DFT results

compound, symmetry, method, result, observed
La2FeGe6, No. 38, r²SCAN, calculated VBM–CBM gap 0.0 eV, -
ScPt, No. 194, GGA-PBE, E_f -1.0 eV atom⁻¹, ScPt (Pm-3m): formation enthalpy -209.6 kJ/mol
TiMnSn4, No. 125, r²SCAN, maximum atomic magnetic moment μ_max 3.44 μB; saturation magnetic polarisation Js 0.12 T; absolute spin polarisation at the Fermi level 14 %, -
U4Ru6Ir7, C2/m, r²SCAN, net magnetic moment μ 0.0 μB/atom, -